Within PBEsol, Ni2AuCd [#123] (remark: doubtful: the average over energy may be far from the value at the Fermi level itself, and can even change the other way) is found to have an average DOS within approximately ±0.2 eV of the Fermi level of 0.887 states/eV per atom.
Within r2SCAN+D3(BJ), SnSTe [#156] is found to have an average DOS within approximately ±0.2 eV of the Fermi level of 0.223 states/eV per atom.
Within PBEsol, L21 MnCo2Al (+1.6% biaxial strain in the (001) plane) is found to have a frequency of the lowest Γ-point optical mode (negative values denote imaginary frequencies) of 234.7 1/cm.
A15 Nb3Si (+1% biaxial strain in the (001) plane) was studied in PBEsol, where its average volume per atom equals 16.4 Å³ per atom. Experiment gives unstrained Nb3Si (Pm-3m) a volume of 18.79 Å³/atom (diffraction).